Calculated properties

Within r2SCAN, Mg$_{2}$Co$_{3}$CrS$_{8}$ (R$\bar{3}$m, No. 166) (remark: without LO-TO splitting) is found to have a highest Γ-point phonon frequency of 411 cm^-1. PbCu(SO4)(OH)2 (P21/m) was studied in HSE06, where its clamped-ion dielectric permittivity ε(∞) equals 3.29, its index of refraction (n) equals 1.81, its linear birefringence equals 0.049, its R (below E$_{g}$) equals 0.084 and its clamped-ion polarisability equals 12.6 Å³ per formula unit. Experiment gives it a refractive index of 1.83 (linarite, at 589 nm, birefringent, single value) and a size of the birefringence of 0.05 (linarite). Within r2SCAN, the Sr 3d core level of SrMnGe (P4/nmm, No. 129) (reference: strontium, in space group 225) is found to have a core-electron binding energy (CEBE) measured from the VB top of 133.37 eV, a core-level shift (CLS) of -0.83 eV, a core-level binding energy shift due to initial-state effects of -1.04 eV and a final-state contribution to the core-level shift of 0.21 eV. Within r2SCAN, Sr$_{2}$Cu$_{3}$O$_{4}$Br$_{2}$ (I4/mmm, No. 139) (at a temperature of 300 K) is found to have a 50% thermal conductivity accumulation frequency of 66 cm^-1 and a 90% thermal conductivity accumulation frequency of 278 cm^-1. elpasolite Cs$_{2}$NaYBr$_{6}$ was studied in r2SCAN+rVV10, where its volume per atom equals 35 A^3/atom. When it is measured, the volume is 36.12 Å³/atom (diffraction). Within r2SCAN, double perovskite Ba$_{2}$MnReO$_{6}$ is found to have a Mn spin moment magnitude (with SOC) of 4.11 Bohr magnetons, a Re spin moment magnitude (with SOC) of 0.36 Bohr magnetons and a net spin magnetisation including spin-orbit coupling of 4.02 μB per formula unit. polar orthorhombic HfO$_{2}$ (Pca2$_{1}$, No. 29) was studied in r2SCAN, where its O rms vibrational amplitude per axis at 0 K equals 5.1 pm, its O rms vibrational amplitude per axis at room temperature equals 6.8 pm, its Hf rms vibrational amplitude per axis at 0 K equals 2.7 pm and its Hf rms vibrational amplitude per axis at room temperature equals 5.4 pm. Within r2SCAN+rVV10, HfTe5 (Cmcm) (at 600 K) is found to have a median group velocity v$_{g}$ of the heat carriers in the most thermally resistive direction of 1.4 km s⁻¹ and a median τ of heat-carrying phonons along the direction of lowest κ of 35 ps.